formula	symmetry	system	expt.	functional	computed energy gap [eV]
CrNb₂Ta₃N₆	P3, No. 143	-	-	PBEsol	0.00
In₂SeS	R3m, No. 160	freestanding sheet, 2 layers	-	rVV10	1.08
BN	Fmm2, No. 42	freestanding sheet, 4 layers	BN (hexagonal, P63/mmc): band gap = 5.9 eV (monolayer, 298 K, approximate value)	HSE06@PBE	4.97
chalcopyrite MgSiAs₂	-	(110) slab, 12.6 Å film	bulk MgSiAs2 (I-42d): optical gap = 1.83 eV (at an unstated temperature)	HSE06@PBE	1.62